* O3ScSm (space group Pnma, #62): LDA effective isotropic shear modulus μ 91.2 GPa, Young's modulus of a randomly oriented polycrystal 236 GPa, isotropic transverse contraction ratio 0.294, C11 328 GPa, C12 132 GPa, C13 149 GPa
* InNbO6Sr2 (space group P2_1/c, #14): BLYP unit cell dimension a 5.825 Å, b-axis lattice constant 5.895 Å, length of lattice vector c 10.116 Å, lattice angle β 125.23 deg; vs experiment: a = 5.733, b = 5.748 Å (X-ray powder diffraction, on the paper's own axes)
* F2Pb (space group Fm-3m, #225): B3LYP effective isotropic shear modulus μ 24.3 GPa, Young's modulus of a randomly oriented polycrystal 65.3 GPa, isotropic transverse contraction ratio 0.341, C11 106 GPa, C12 49.3 GPa, C13 49.3 GPa; vs experiment: shear modulus 22.43 GPa (fluorite, 298 K, Hill average of single-crystal elastic constants, resonance), Young's modulus 60.6 GPa (β), Poisson's ratio 0.333 (fluorite, single crystal, 300 K, Hill average of single-crystal constants, ultrasonic pulse), C11 88.8 GPa (cubic, single crystal, 300 K), C12 47.2 GPa (cubic, single crystal, 300 K)
* CdNa2S4Sn (space group C2, #5): r²SCAN+D4 average volume per atom 27.4 A^3/atom
* FeB-type BMn: RPBE average volume per atom 8.5 A^3/atom; vs experiment: volume 8.58 Å³/atom (diffraction)
* penroseite (NiSe2): rVV10 E_form -0.20 eV per atom; vs experiment: formation enthalpy -26 kcal/mol (298 K)
* Ca2N (space group R-3m, #166): r²SCAN+rVV10, Reuss's bound, as under hydrostatic pressure incompressibility 35 GPa; vs experiment: bulk modulus 45 GPa (synchrotron powder XRD in a diamond-anvil cell at room temperature)
* TaCl3 (space group C2/m): vdW-DF-cx average volume per atom 23.1 A^3/atom; vs experiment: TaCl3 (Fd-3m): volume 41.17 Å³/atom (diffraction)